Fe2Ni [P-3m1]; LDA; lattice constant a: 3.900 Å; lattice constant c: 2.373 Å; density: 9.051 g/cm³; mean distance to the nearest neighbour: 2.355 Å; shortest distance between two atoms: 2.345 Å
rutile iridium(IV) oxide, point defect N_O, 1/16 substitution; r2SCAN+D3(BJ)-ATM; substitution energy: 1.89 eV
rubidium hexafluorostannate(IV) [P-3m1], (11-20) surface plane, film 9.3 angstroms in thickness; PBE; mean distance to the nearest neighbour: 2.184 Å; distance between the film's outermost nuclei: 8.871 Å; shortest distance between two atoms: 1.960 Å
columbium carbide [I4/mmm], point defect Ta_Nb, +0.75% (001) epitaxial strain, dopant fraction 1/16; PBE; density of states within about 0.4 eV of the Fermi level: 0.375 states/eV per atom
Ga2AlAs3 [P3m1], (11-20) surface plane, film 6.0 angstroms in thickness; PBEsol; electron affinity: 4.96 eV
Hf2SnS6 [C2/m]; SevenNet-l3i5+D3(BJ) (machine-learned potential); lowest optical phonon at the zone centre (negative if imaginary): 53.02 cm⁻¹
fluorite-type strontium difluoride, point defect Ag_Sr, 1/8 substitution; WC; calculated widest gap near the Fermi level: 4.554 eV; calculated gap between filled and empty levels: 0.561 eV
zinc-blende aluminium nitride, (110) surface plane, film 12.4 angstroms in thickness; PBE0@PBE; calculated band gap: 4.66 eV; vs experiment: bulk AlN (zincblende, F-43m): band gap = 5.4 eV (298 K)
ordered Hf0.5Ti0.5O2 [P2_1/m]; PBE; shortest distance between two atoms: 1.748 Å
Ta3NbO10 [Pm]; PBEsol0; calculated widest gap near the Fermi level: 5.087 eV; calculated gap between filled and empty levels: 5.087 eV
Ta3Sn [Pm-3n]; SevenNet-l3i5 (machine-learned potential); volume: 18.9 Å³/atom; vs experiment: volume = 18.36 Å³/atom (diffraction)
platinum, (001) surface plane, film 11.8 angstroms in thickness; PBEsol; mean distance to the nearest neighbour: 2.742 Å; distance between the film's outermost nuclei: 9.662 Å; shortest distance between two atoms: 2.732 Å
lonsdaleite (carbon) [P6_3/mmc], neutral point defect H_i, 72-atom supercell; r2SCAN; largest shift of a host atom: 0.340 Å
ordered Ge0.5Si2.5N4 [Pm], point defect Ga_Si (site 4 of 5), 20% Ga-doped; r2SCAN; net spin moment of the cell: 1 μB; largest spin moment on one atom: 0.402 μB
α-caesium chloride, point defect Se_Cl, 1/16 substitution; PBE; substitution energy: 3.23 eV
L11 NiCu [R-3m]; optB86b-vdW (remark: doubtful); net moment: 0.06 μB/atom
InGa2Al3Te6, neutral Te vacancy (next to 3 Al) in a sheet, 36-atom cell; PBEsol+D3; calculated widest gap near the Fermi level: 0.629 eV; calculated gap between filled and empty levels: 0.629 eV
ordered Mg0.5Cd0.5S [P3m1]; PET-OMAD-S (machine-learned potential); volume: 23.6 Å³/atom
ditantalum pentoxide [Cmmm], (010) surface plane, film 13.1 angstroms in thickness; LAK; ionization energy: 5.90 eV
Zr5Al2C3 [R-3m], neutral point defect V_C (site 2 of 2), 30-atom supercell; PBEsol; density of states within about 0.4 eV of the Fermi level: 0.441 states/eV per atom
disodium sulfate-V, (010) surface plane, film 9.8 angstroms in thickness; rSCAN; ionization energy: 7.01 eV
ilmenite-type magnesium metagermanate [R-3], (11-20) surface plane, film 7.4 angstroms in thickness; rigid-ion Morse (force field); surface energy: 1.89 J/m2
Mg2Ti3O8 [P6_3mc], neutral point defect V_Mg (4-fold site), 26-atom supercell; PBEsol; net spin moment of the cell: 2 μB; largest spin moment on one atom: 0.556 μB
BaSrZrSnO6 [I-4]; r2SCAN; mean electron mass: 0.51 m_e